FeNi [No. 187] was studied in EAM (force field), where its volume equals 11.3 Å3/atom. Measurements on FeNi (P4/mmm) find a volume of 11.49 Å³/atom (diffraction).
2H-WS2 [P63/mmc] (+3% biaxial strain in the (0001) plane) was studied in optB88-vdW, where its frequency of the lowest Γ-point optical mode (negative values denote imaginary frequencies) equals 21.91 cm^-1.
Within PBE, NbTaW₂ [No. 10] (+3% uniaxial strain along [010]) is found to have a calculated energy band gap of 0.00 eV.
Al₂O₃ [No. 160] was studied in HSE06@PBE, where its calculated energy band gap equals 5.95 eV. In the lab, Al2O3 (phase not stated) shows a band gap of 8.7 eV (approximate value).
Within PBE, KBTe2 [Cm] (at 5 GPa) is found to have a DOS within ~0.2 eV of EF of 0.338 states/eV per atom and an average Fermi velocity of 5.176 10⁵ m/s.
SeTeZn₂ [No. 156] was studied in PBEsol, where its cell parameter a equals 4.135 angstrom, its lattice parameter c equals 6.796 angstrom, its ρ equals 5.566 g/cm3, its average nearest-neighbor distance ⟨dNN⟩ equals 2.492 angstrom, its smallest first-neighbour distance of zinc equals 2.442 angstrom and its distance from Zn to its farthest first-shell neighbor equals 2.630 angstrom.
Within SevenNet-0+D3(BJ) (machine-learned potential), rock-salt ClK is found to have a volume of 30.8 Å3/atom. Experimentally, ClK (Fm-3m) has a volume of 31.15 Å³/atom (diffraction).
Within rev-vdW-DF2, OTeW [No. 187] (on the lattice of WOSe) is found to have an average nearest-neighbor distance ⟨dNN⟩ of 2.412 angstrom and a ⟨dNN⟩ (Te site, 3-fold coordination) of 2.713 angstrom.